Simulation summary

| formula | symmetry | case | theory | remark | result | observed |
|---|---|---|---|---|---|---|
| TaS₂H | #160 | - | PET-OMAD-S+D3(BJ) (machine-learned potential) | - | formation energy -1.0 eV per atom | - |
| Zr4GaSi | I422 | - | DFT (r2SCAN) | - | volume 20 Å³ per atom | - |
| α-GaN | - | (101̄0) in-plane biaxial strain of +2% | GAM | without LO-TO splitting | highest zone-center phonon frequency 608 cm⁻¹ | unstrained GaN (P63mc): highest zone-centre phonon 692 cm⁻¹ (300 K, inelastic x-ray scattering) |
| Mo2Ag2Cu | I4mm | +0.8% uniaxial strain along [001] | DFT (r2SCAN) | - | lattice constant a 2.658 Å; lattice constant c 21.62 Å; density 10.24 g/cm³; mean distance to the nearest neighbour 2.658 Å; shortest distance from Cu to its first shell of neighbours 2.658 Å; longest distance from Cu to its first shell of neighbours 2.750 Å | - |
| Se | #67 | - | r2SCAN+D3(BJ)-ATM | - | volume 30 Å³ per atom | Se (P21/c): volume 30.28 Å³/atom (diffraction) |
| Hg3ZnSeTe3 | Pmm2 | +2.4% biaxial strain in the (001) plane, other dimensions held | HISS | - | calculated smallest direct gap 0.540 eV; energy relative to the unstrained cell 11.55 meV/atom; mean in-plane stress, positive in tension 2.337 GPa | - |
| Hf₃PtSe₈ | #164 | (0001) in-plane biaxial strain of -0.8% | HSEsol+SOC | - | calculated smallest direct gap 1.625 eV | - |
| SrPt₃Ga₂ | #191 | - | SCAN | - | volume 18 Å³ per atom | - |
| Sb₂SO₆ | #15 | (010) in-plane biaxial strain of -1.5% | DFT (r2SCAN) | without LO-TO splitting | highest zone-center phonon frequency 1177 cm⁻¹ | - |
| Mg2AuIn | Cmmm | - | DFT (r2SCAN) | - | lattice constant a 6.214 Å; lattice constant b 7.405 Å; lattice constant c 3.431 Å; density 7.583 g/cm³; mean distance to the nearest neighbour 2.963 Å | - |
| Cs₃KAg₂P₂ | #6 | - | vdW-DF | - | formation energy -0.5 eV per atom | - |
| CsRbLi₂HfSe₄ | #3 | - | vdW-DF2 | - | hole mass (harmonic mean over directions) 1.091 m_e; energy of mixing from Cs2Li2HfSe4 and Rb2Li2HfSe4 in the C222 structure 2.016 meV/atom | - |